{"formula": "ordered In0.5Ga0.5Se0.75Te0.25", "sg": "P3m1", "xc": "PET-MAD-S 1.6+D3(BJ) (machine-learned potential)", "bulk modulus K [GPa]": 29}
{"formula": "InGa3N3As", "sg": "P3m1", "xc": "PET-OMat-S (machine-learned potential)", "bulk modulus K [GPa]": 107}
{"formula": "C15 ZrMn2", "xc": "SevenNet-0 (machine-learned potential)", "bulk modulus K [GPa]": 173, "measured": "ZrMn2 (P63/mmc): bulk modulus = 150 GPa (powder, high-pressure X-ray diffraction)"}
{"formula": "Ni2CoPd", "sg": "P-6m2", "xc": "SevenNet-0 (machine-learned potential)", "bulk modulus K [GPa]": 195}
{"formula": "Hf2TaC3", "sg": "I4/mmm", "xc": "PET-MAD-S 1.6 (machine-learned potential)", "bulk modulus K [GPa]": 233}
{"formula": "TiCo", "sg": "Pm-3m", "xc": "r2SCAN", "remark": "not the ground state", "bulk modulus K [GPa]": 161, "measured": "bulk modulus = 154 GPa"}
{"formula": "antiperovskite Fe3GaC", "xc": "PET-OMat-S (machine-learned potential)", "bulk modulus K [GPa]": 200}
{"formula": "CoAgSn2", "sg": "Pmn21", "xc": "MACE-MPA-0 (machine-learned potential)", "bulk modulus K [GPa]": 66}
{"formula": "SbFeO3", "sg": "R3c", "xc": "PET-OMat-S (machine-learned potential)", "remark": "not the ground state", "bulk modulus K [GPa]": 55}
{"formula": "LaNbO3", "sg": "Pm-3m", "xc": "r2SCAN", "bulk modulus K [GPa]": 200}
{"formula": "LaScIn6", "sg": "P4/mmm", "xc": "SevenNet-l3i5 (machine-learned potential)", "bulk modulus K [GPa]": 52}
{"formula": "ScPb2NbO6", "sg": "Amm2", "xc": "MACE-MPA-0 (machine-learned potential)", "bulk modulus K [GPa]": 93}